Computed values

1. Sc₆BiSbPS₃ [C2, #5]: LDA V/N 19.2 Å³/atom
2. ordered Na₀.₅Rb₀.₅BiS₂ [C2, #5]: PBEsol+D3(BJ) V/N 25.7 Å³/atom
3. Nb₅Mo₃C₄ [Cm, #8]: r²SCAN V/N 13.5 Å³/atom
4. NaBeAs [P-6m2, #187]: LDA V/N 18.0 Å³/atom [observed: NaBeAs (P63/mmc): volume 18.85 Å³/atom (diffraction)]
5. Ba₂AlNbO₆ [Fm-3m, #225]: SevenNet-l3i5 (machine-learned potential) V/N 13.2 Å³/atom
6. BaMg₂H₆ [P4/mmm, #123]: LAK V/N 14.0 Å³/atom
7. NiCo2SiGe [P-6m2], at 12 GPa: HSE06 V/N 11.3 Å³/atom
8. ordered Ga₀.₂₅Al₀.₇₅P₀.₅As₀.₅ [R3m, #160]: r²SCAN+SOC V/N 21.6 Å³/atom
9. RbKLiRhH₆ [P3m1, #156]: rev-vdW-DF2 V/N 14.3 Å³/atom
10. Be6S5O [P31m]: r²SCANh V/N 12.9 Å³/atom
11. Zr₃Cu [P4/mmm, #123]: HSE06 V/N 20.4 Å³/atom
12. SnGe2Si2 [Cm]: HISS V/N 23.4 Å³/atom
13. Ba2Sr2Mg4SiGe3 [I4mm]: r²SCAN V/N 27.5 Å³/atom
14. famatinite-type In₀.₇₅Ga₀.₂₅As: SOGGA11 V/N 27.3 Å³/atom
15. Ta3CuZn2 [P4/mmm]: HSE06 V/N 15.6 Å³/atom
16. ordered Sn₀.₆Ge₀.₁Si₀.₃ [R3m, #160]: r²SCAN V/N 29.1 Å³/atom
17. Ga₂AlP₃ [Cmc2₁, #36]: PBEsol V/N 20.2 Å³/atom
18. rocksalt CdS, ε_[001] = +4.5%, uniaxial: mBEEF V/N 21.1 Å³/atom [observed: unstrained CdS (F-43m): volume 24.81 Å³/atom (diffraction)]
19. ordered Ge₀.₅Si₁.₅C₃ [Cm, #8], 10 GPa: PET-OMAD-S (machine-learned potential) V/N 9.3 Å³/atom
20. In₂Ni₂Te [P-6m2, #187]: PET-OMat-S (machine-learned potential) V/N 20.6 Å³/atom
21. Cr₂Sn [I4/mmm, #139]: HSE06 V/N 14.0 Å³/atom
22. Y2GaN3 [Immm]: PBEsol V/N 12.9 Å³/atom
23. CoInSi [P2₁/m, #11]: r²SCAN+rVV10 V/N 15.2 Å³/atom
24. Hf₂Zr₂P [P-3m1, #164]: r²SCAN+rVV10 V/N 21.3 Å³/atom
25. Sb₂S₂Se [R-3m, #166], 1 GPa: rev-vdW-DF2 V/N 24.6 Å³/atom
26. BaTiN2 [I-42d]: PBEsol V/N 16.7 Å³/atom
27. ordered SiSe₀.₅S₁.₅ [P2₁, #4]: HSE06+D3 V/N 25.0 Å³/atom
28. InMg [P4/mmm, #123]: TPSS V/N 22.9 Å³/atom [observed: volume 23.03 Å³/atom (diffraction)]
29. MgCdHg2Te4 [Pm]: r²SCAN V/N 35.0 Å³/atom
30. MgPb₄Se₅ [Immm, #71]: PET-MAD-S 1.6 (machine-learned potential) V/N 27.8 Å³/atom
31. Cu₃WAs₂ [P-4m2, #115]: MS-B86bl V/N 14.5 Å³/atom
32. ordered Mg₀.₅Zn₀.₅InF₃ [Fm-3m, #225]: r²SCAN V/N 13.7 Å³/atom